L12 Ni₃Pt; AM05; magnetic moment 0.58 μB/atom [measured: saturation moment per atom 0.415 μB (Cu3Au type, 0 K, ordered state)]
Sr2HfRuO6 (P4/mmm); HSE; magnetic moment 0.10 μB/atom
cubic BaLaFe₂O₆ (Fm3̄m, cubic), -3% [111] uniaxial strain; GGA-PBEsol; magnetic moment 0.64 μB/atom
rhombohedral Cu₂NiTi₃S₈ (R3̄m, rhombohedral), (0001) in-plane biaxial strain of +1.6%; LDA; magnetic moment 0.00 μB/atom
MgNiFe4O8 (R3m), +2.25% shear strain between [11-20] and [0001]; GGA-PBE (remark: doubtful); magnetic moment 0.84 μB/atom [measured: MgNiFe4O8 (alloy, Fd-3m): saturation moment per atom 0.2132 μB (nanostructure, 5 K, SQUID saturation magnetization)]
trigonal Bi₃MnO₆ (P31c, trigonal); PBE+U; magnetic moment 0.40 μB/atom
trigonal Mn₃Co₆Ga₂Sn (P3̄m1, trigonal), same cell size and shape as Mn₃Co₆Ga₂Ge; LDA; magnetic moment 1.09 μB/atom
Mn2CoAuP2 (Pmn21); GGA-PBE; magnetic moment 1.23 μB/atom
orthorhombic TaV₃O₈ (Cmmm, orthorhombic), (100) in-plane biaxial strain of -0.8%; GGA-PBEsol; magnetic moment 0.33 μB/atom
rhombohedral CoZnO₂ (R3̄m, rhombohedral), input structure in space group R3̄m; GGA-PBE; magnetic moment 0.75 μB/atom
orthorhombic RbTiOSe (Pmm2, orthorhombic); GGA-PBE; magnetic moment 0.25 μB/atom
CrTiN2 (P4/mmm), on the lattice of CrZrN2; LDA (VWN); magnetic moment 0.69 μB/atom